PBE predicts that Al4Cr3Sn6 (Ama2) has an atomic volume of 20 A^3/atom.
GW (G₀W₀@PBE) gives VInLi4O6 (Cm, No. 8) a computed electronic band gap of 5.1 eV.
PBE predicts that Ga2Rh3La (P6/mmm, No. 191) ((0001) in-plane biaxial strain of +2%, no out-of-plane cell relaxation) (remark: doubtful: the k-mesh, or the interpolation on it, may be too coarse) has a DOS near EF (about ±0.2 eV) of 0.570 states/eV per atom.
PBE gives ordered GaAs0.5Sb0.5 (Pmc21, No. 26) (+2% axial strain in the [100] direction) an a of 4.307 Å, a b-axis lattice constant of 7.256 Å, a length of lattice vector c of 6.931 Å, a D_calc of 5.153 g/cm^3, a mean NN distance of 2.553 Å and a shortest As–neighbor distance in the first coordination shell of 2.494 Å.
LDA predicts that ordered Ge0.5Si2.5N4 (I-4, No. 82) has an atomic volume of 10 A^3/atom.
As measured, Cs2TiCl6 (Fm-3m) has a volume of 29.64 Å³/atom (diffraction). PBE gives Cs2TiCl6 (Fm-3m) an atomic volume of 33 A^3/atom.
PBEsol gives WSe3 (P6/mmm, No. 191) a DOS near EF (about ±0.4 eV) of 0.758 states/eV per atom.
PET-OMat-S+D3(BJ) (machine-learned potential) predicts that ordered TiSnS3.5Se0.5 (P3m1, No. 156) (-0.8% axial strain in the [1-100] direction) has an E_strain of 0.483 meV atom⁻¹ and a uniaxial tensile stress (negative in compression) of -0.946 GPa.
PBE gives Bi2S2Te (I4/mmm, No. 139) (at p = 2 GPa) (remark: doubtful) a DOS near EF (about ±0.2 eV) of 0.131 states/eV per atom.
Experiment gives NiFe (P4/mmm) at ambient pressure a volume of 11.49 Å³/atom (diffraction). PBEsol predicts that tetrataenite (NiFe) (at p = 1.5 GPa) has an atomic volume of 11 A^3/atom.
PBE+D3(BJ) gives Sn2VS6 (P-3m1, No. 164) (+1% biaxial strain parallel to (0001)) an atomic volume of 21 A^3/atom.
PBE gives PtHfSi2 (Pmn21, No. 31) an a of 4.106 Å, a b-axis lattice constant of 5.770 Å, a length of lattice vector c of 5.293 Å, a D_calc of 11.38 g/cm^3, a mean NN distance of 2.596 Å and a shortest Si–neighbor distance in the first coordination shell of 2.540 Å.